Simulation summary

[SCAN] Sb2S2Se [R-3m] (remark: doubtful: it includes the strain energy of another functional's geometry): energy of formation = -0.2 eV/atom
[GGA-PBEsol] Fe4Ni2InGa [No. 115]: calculated band gap = 0.0 eV
[HSE] Zr2Ru3NiSi2Ge [No. 38]: density of states within about 0.2 eV of the Fermi level = 0.429 states/eV per atom
[PET-OMat-S (machine-learned potential)] ZrCu4Zn [No. 216]: volume = 14 Å³/atom
[HSE] La4Zn4Al3In [Pm]: energy of formation = -0.5 eV/atom
[HSE12s] AsSe2 [No. 164]: density of states within about 0.2 eV of the Fermi level = 0.541 states/eV per atom
[PET-OMat-S+D3(BJ) (machine-learned potential)] kyanite (Al2SiO5), -3.6% (100) biaxial strain: energy relative to the unstrained cell = 32.49 meV/atom, mean in-plane stress, positive in tension = -16.33 GPa
[GGA-PBEsol] orthorhombic perovskite magnesium metagermanate: volume = 9 Å³/atom; vs experiment: MgGeO3 (C2/c): volume 10.88 Å³/atom (293 K, diffraction)
[PBEsol+DMFT] FeRuGa [No. 8] (remark: not the ground state): largest lasting moment of a d shell in the paramagnet = 1.966 μB, largest instantaneous moment of a d shell = 2.435 μB
[r2SCAN+rVV10] C18H16Cl2N4O2S2 [No. 2] (remark: doubtful): mean electron mass = 2.36 m_e
[MACE-MPA-0 (machine-learned potential)] Ni2PtMn [Pmmm]: energy of formation = -0.1 eV/atom
[PET-OMat-S (machine-learned potential)] PdCoAu6 [No. 139]: volume = 17 Å³/atom